Simulation summary

Crystal & Symmetry & Case & Functional & Remark & Result & experiment \\
\hline
FeGe(OH)$_6$ & #1 & - & GGA-PBEsol & in the model cell's axes, which needn't be the real crystal's & elastic stiffness c11 177 GPa; elastic stiffness c12 45.8 GPa; elastic stiffness c13 49.0 GPa; elastic stiffness c33 192 GPa; elastic stiffness c44 42.3 GPa; elastic stiffness c66 47.8 GPa & - \\
orthorhombic ZnGeN2 & Pna21 & - & rev-vdW-DF2 & - & calculated electronic band gap 1.74 eV & band gap = 3.4 eV (direct) \\
orthorhombic ZnSb & - & r2SCAN-optimized structure & mBJ & - & calculated electronic band gap 0.51 eV & band gap = 0.5 eV (orthorhombic, indirect) \\
SmAlO$_3$ perovskite & - & - & r²SCANh & - & static relative permittivity 18.7 & static permittivity = 19 \\
diamond cubic Si & Fd-3m & - & r²SCANh & - & cell length a 5.439 Å & a = 5.431 Å (face-centred cubic) \\
PbFeO(BO$_3$) & #62 & - & PBE0 & - & cell volume per atom 12.8 Å^3/atom & volume = 12.43 Å³/atom (diffraction) \\
Tl$_4$CdI$_6$ & #128 & - & LAK & - & formation enthalpy -0.81 eV per atom & - \\
BaTi$_4$O$_9$ & #59 & - & r²SCAN & - & electronic dielectric constant 5.19 & - \\
CaSnO$_3$ & #62 & - & r²SCANh & - & compression modulus 173 GPa & bulk modulus = 162.6 GPa (single crystal, single-crystal X-ray diffraction under pressure) \\
hcp Ru & P63/mmc & - & MS2 & - & cell volume per atom 13.4 Å^3/atom & volume = 13.55 Å³/atom (diffraction) \\
C14 HfMn$_2$ & #194 & - & optB86b-vdW & - & magnetization M 0.35 μB per atom & - \\
K3Ta2AsSe11 & Cc & - & optB88-vdW & - & formation enthalpy -0.76 eV per atom & - \\
BeTe & F-43m & - & PBEsol, Reuss's bound at 300 K, on the crystal relaxed again in that & - & compression modulus 58 GPa & bulk modulus = 66.8 GPa (zinc blende (B3), powder, 300 K) \\
Sr3Ga3TaSi2O14 & P321 & - & HSE06+D3 & - & electronic dielectric constant 3.12 & - \\
ferberite (FeWO$_4$) & #13 & structure optimized with r2SCAN+U & LC-ωPBE & - & calculated electronic band gap 7.96 eV & - \\
delafossite CuFeO2 & R-3m & - & vdW-DF2 & without LO-TO splitting & highest optical phonon frequency at Γ 587 cm^-1 & highest zone-centre phonon = 692.3 cm⁻¹ (rhombohedral delafossite, single crystal, Raman spectroscopy) \\